Computed values

- ordered CdS$_{0.5}$Se$_{0.5}$ [No. 115], biaxially strained by -1.5% in the (001) plane: PBEsol length of lattice vector a 4.152 Å, length of lattice vector c 6.089 Å, volumetric mass density 5.314 g cm⁻³, average nearest-neighbor distance ⟨d$_{NN}$⟩ 2.553 Å, d$_{min}$(Cd–first shell) 2.532 Å, largest Cd–ligand distance in the first coordination shell 2.618 Å
- copper antimony disulfide (CuSbS$_{2}$) [No. 160]: r2SCAN length of lattice vector a 3.743 Å, length of lattice vector c 21.65 Å, volumetric mass density 4.730 g cm⁻³, average nearest-neighbor distance ⟨d$_{NN}$⟩ 2.365 Å; vs experiment: CuSbS2 (orthorhombic, Pnma): density = 4.98 g/cm³
- ordered Si$_{0.5}$Sn$_{0.5}$ [No. 166]: r2SCAN length of lattice vector a 4.209 Å, length of lattice vector c 21.21 Å, volumetric mass density 4.496 g cm⁻³, average nearest-neighbor distance ⟨d$_{NN}$⟩ 2.555 Å
- intermetallic PtAu [No. 123], biaxially strained by -1% in the (110) plane: PBEsol length of lattice vector a 2.821 Å, length of lattice vector c 3.992 Å, volumetric mass density 20.50 g cm⁻³, average nearest-neighbor distance ⟨d$_{NN}$⟩ 2.803 Å, d$_{min}$(Au–first shell) 2.803 Å, largest Au–ligand distance in the first coordination shell 2.840 Å
- omega-phase titanium: PBE length of lattice vector a 4.580 Å, length of lattice vector c 2.831 Å, volumetric mass density 4.636 g cm⁻³, average nearest-neighbor distance ⟨d$_{NN}$⟩ 2.707 Å, d$_{min}$(Ti–first shell) 2.644 Å, largest Ti–ligand distance in the first coordination shell 2.999 Å; vs experiment: a = 4.614, c = 2.832 Å (omega, polycrystal, metastable phase retained after 11 GPa shock, high purity, neutron diffraction); Ti (P63/mmc): density = 4.5 g/cm³ (wire)
- K3V3O8 [P-3m1]: PBE+U length of lattice vector a 5.756 Å, length of lattice vector c 7.557 Å
- TiVFe2 [P4/mmm], +2% biaxial strain in the (001) plane: PBEsol length of lattice vector a 2.922 Å, length of lattice vector c 5.680 Å, volumetric mass density 7.208 g cm⁻³, average nearest-neighbor distance ⟨d$_{NN}$⟩ 2.493 Å, d$_{min}$(Fe–first shell) 2.478 Å, largest Fe–ligand distance in the first coordination shell 2.944 Å
- Ga$_{6}$P$_{2}$AsSb$_{3}$ [No. 156]: PBEsol length of lattice vector a 4.115 Å, length of lattice vector c 20.17 Å, volumetric mass density 5.167 g cm⁻³, average nearest-neighbor distance ⟨d$_{NN}$⟩ 2.473 Å, d$_{min}$(Ga–first shell) 2.357 Å, largest Ga–ligand distance in the first coordination shell 2.654 Å
- LiMnF3 [R-3]: r2SCAN length of lattice vector a 5.222 Å, length of lattice vector c 13.89 Å, volumetric mass density 3.610 g cm⁻³, average nearest-neighbor distance ⟨d$_{NN}$⟩ 1.993 Å, d$_{min}$(Li–first shell) 1.975 Å, largest Li–ligand distance in the first coordination shell 2.119 Å
- rubidium silver fluoride (RbAgF$_{3}$) [No. 221]: LDA length of lattice vector a 4.257 Å, volumetric mass density 5.389 g cm⁻³, average nearest-neighbor distance ⟨d$_{NN}$⟩ 2.305 Å, d$_{min}$(Rb–first shell) 3.010 Å, largest Rb–ligand distance in the first coordination shell 3.010 Å
- intermetallic Ag$_{3}$Cu$_{2}$NiSn$_{2}$ [No. 6], biaxially strained by -0.75% in the (001) plane: PBE length of lattice vector a 4.999 Å, unit-cell edge length b 4.531 Å, length of lattice vector c 5.886 Å, volumetric mass density 9.301 g cm⁻³, average nearest-neighbor distance ⟨d$_{NN}$⟩ 2.749 Å, d$_{min}$(Cu–first shell) 2.694 Å
- tantalum titanium vanadium carbide (Ta$_{2}$TiVC$_{4}$) [No. 12], uniaxial strain ∥ [010]: +1%: PBEsol length of lattice vector a 10.08 Å, unit-cell edge length b 3.105 Å, length of lattice vector c 5.312 Å, volumetric mass density 10.31 g cm⁻³, average nearest-neighbor distance ⟨d$_{NN}$⟩ 2.147 Å, d$_{min}$(V–first shell) 2.127 Å
- TiVO4, sheet: PBEsol length of lattice vector a 2.906 Å, unit-cell edge length b 5.072 Å, average nearest-neighbor distance ⟨d$_{NN}$⟩ 1.933 Å, z$_{max}$ − z$_{min}$ of the atomic positions 1.941 Å, d$_{min}$(Ti–first shell) 1.947 Å, largest Ti–ligand distance in the first coordination shell 1.970 Å
- BAlPSb [P3m1], at 4 GPa: PBEsol length of lattice vector a 3.685 Å, length of lattice vector c 25.10 Å, volumetric mass density 4.286 g cm⁻³, average nearest-neighbor distance ⟨d$_{NN}$⟩ 2.224 Å, mean first-shell distance at the P site 2.227 Å
- barium aluminum silicide (Ba$_{3}$Al$_{2}$Si$_{2}$) [No. 71], biaxially strained by -3% in the (100) plane: r2SCAN length of lattice vector a 4.358 Å, unit-cell edge length b 4.986 Å, length of lattice vector c 19.36 Å, volumetric mass density 4.122 g cm⁻³, average nearest-neighbor distance ⟨d$_{NN}$⟩ 2.939 Å, d$_{min}$(Ba–first shell) 3.425 Å; vs experiment: Ba3Al2Si2 (Immm): a = 4.204, b = 5.081, c = 19.57 Å (diffraction, on the paper's own axes)
- ordered In$_{0.25}$Ga$_{0.75}$Te [No. 156]: PBE+D3(BJ) length of lattice vector a 4.133 Å, length of lattice vector c 33.51 Å, volumetric mass density 5.589 g cm⁻³, average nearest-neighbor distance ⟨d$_{NN}$⟩ 2.627 Å, d$_{min}$(In–first shell) 2.608 Å, largest In–ligand distance in the first coordination shell 2.815 Å
- Pt2CuTi [P4/mmm], at 16 GPa: PBEsol length of lattice vector a 3.841 Å, length of lattice vector c 3.591 Å, volumetric mass density 15.72 g cm⁻³, average nearest-neighbor distance ⟨d$_{NN}$⟩ 2.629 Å, mean Pt-site bond distance (CN = 12) 2.658 Å
- hafnium tungsten telluride (HfWTe$_{8}$) [No. 89]: PBE length of lattice vector a 6.582 Å, length of lattice vector c 7.011 Å, volumetric mass density 7.561 g cm⁻³, average nearest-neighbor distance ⟨d$_{NN}$⟩ 2.865 Å
- Ni$_{3}$GeSi$_{2}$ [No. 11]: PBEsol length of lattice vector a 5.705 Å, unit-cell edge length b 3.147 Å, length of lattice vector c 7.921 Å, volumetric mass density 7.126 g cm⁻³, average nearest-neighbor distance ⟨d$_{NN}$⟩ 2.340 Å, β (conventional cell) 92.32 deg
- Al$_{2}$AsPO$_{8}$ [No. 16]: PBE+D3(BJ) length of lattice vector a 4.802 Å, unit-cell edge length b 5.052 Å, length of lattice vector c 7.239 Å, volumetric mass density 2.722 g cm⁻³, average nearest-neighbor distance ⟨d$_{NN}$⟩ 1.684 Å, d$_{min}$(P–first shell) 1.571 Å
- orthorhombic dicalcium silicide: PBEsol length of lattice vector a 7.464 Å, unit-cell edge length b 4.790 Å, length of lattice vector c 8.941 Å, volumetric mass density 2.249 g cm⁻³, average nearest-neighbor distance ⟨d$_{NN}$⟩ 3.000 Å, d$_{min}$(Ca–first shell) 2.957 Å; vs experiment: a = 7.691, b = 4.817, c = 9.048 Å (powder, diffraction, on the paper's own axes), density = 2.17 g/cm³ (PbCl2 type)
- NaAgSc2S4 [C2/m], at 1 GPa: PBEsol length of lattice vector a 14.40 Å, unit-cell edge length b 3.659 Å, length of lattice vector c 6.328 Å, volumetric mass density 3.869 g cm⁻³, average nearest-neighbor distance ⟨d$_{NN}$⟩ 2.589 Å, mean Sc-site bond distance (CN = 6) 2.565 Å
- 6R-calcium disilicide: PBEsol length of lattice vector a 3.856 Å, length of lattice vector c 29.91 Å, volumetric mass density 2.490 g cm⁻³, average nearest-neighbor distance ⟨d$_{NN}$⟩ 2.591 Å; vs experiment: a = 3.856, c = 30.643 Å (6R polytype, hexagonal setting, powder X-ray diffraction with LaB6 standard), density = 2.5 g/cm³ (C12)
- copper manganese arsenide (CuMnAs) [No. 25]: PBEsol length of lattice vector a 3.625 Å, unit-cell edge length b 3.742 Å, length of lattice vector c 6.041 Å, volumetric mass density 7.838 g cm⁻³, average nearest-neighbor distance ⟨d$_{NN}$⟩ 2.442 Å, d$_{min}$(As–first shell) 2.418 Å